Computed values

With PBEsol+DMFT, we obtain for a slab model of the (110) surface of MgMnAu2 (roughly 9 Å in thickness, outermost Mg sites occupied by Zn) a calculated bandgap of 0.00 eV. With EAM (force field), we obtain for Au6Cu7 (R-3m) a min. optical phonon freq. at Γ (imag. as negative) of 23.96 cm-1. With DFT (r2SCAN), we obtain for the Mn_Sc defect (site 1 of 3) in Sc5IrZn4 (P4/mmm) (1/20 substitution) (remark: doubtful: the cells may be in different spin or electronic states, so their differences needn't come from the stated change) a DOS near E_F (about ±0.4 eV) of 0.597 states/eV per atom. Calculations on a (110) film of WNi2 (about 11 Å thick ({111} on the underlying cubic axes), with Co for the outermost Ni) with DFT (r2SCAN) yield a DOS near E_F (about ±0.2 eV) of 0.750 states/eV per atom, a spin polarization near the Fermi level of -24.95 % and a largest on-site spin moment of 1.545 μB. With N12, we obtain for the Pt_V defect in high-pressure delta-V2O5 (1/8 substitution) (remark: doubtful) a calculated widest DOS gap near the Fermi level E_F of 0.715 eV. In experiments on undoped V2O5 (orthorhombic alpha-V2O5, Pmmn), the optical gap is 2.47 eV (powder, UV-Vis absorption). With HSEsol, we obtain for the (100) surface of ScCo4Sb2 (P42/mnm) (10.9 Å film) a DOS near E_F (about ±0.2 eV) of 0.162 states/eV per atom, a spin polarization near the Fermi level of 36.95 % and a largest on-site spin moment of 2.100 μB. With DFT-PBEsol, we obtain for the Ba_La defect in fergusonite LaNbO4 (C2/c) (1/4 substitution) (remark: doubtful: the moment doesn't fit the electron count, so bands are partly filled on this k-mesh) a total magnetization of the cell of 0.770 μB and a largest on-site spin moment of 0.046 μB. With hybrid DFT (HSE06), we obtain for Co4CuGa5 (P4/mmm) a DOS near E_F (about ±0.2 eV) of 0.289 states/eV per atom, a spin polarization near the Fermi level of -16.35 % and a largest on-site spin moment of 1.171 μB. Calculations on the (100) surface of Ga5PSb4 (Imm2) (8.5 Å film) with hybrid DFT (HSE06) (remark: doubtful: it includes the strain energy of another functional's geometry) yield a specific surface energy of 0.53 J/m². Calculations on orthorhombic Cu2ZnGeS4 with HSE12s yield a calculated widest DOS gap near the Fermi level E_F of 2.125 eV and a calculated energy gap between occupied and unoccupied states of 2.125 eV. As measured, it has a band gap of 2.25 eV (wurtz-stannite, direct). With DFT (r2SCAN), we obtain for Rb2TiSb2 (Ibam) a volume of 41.1 Å3/atom. Calculations on the (0 1 0) surface of SrRh2Ga2 (Fddd) (film thickness 10.5 Å) with GAM yield a WF of 3.77 eV.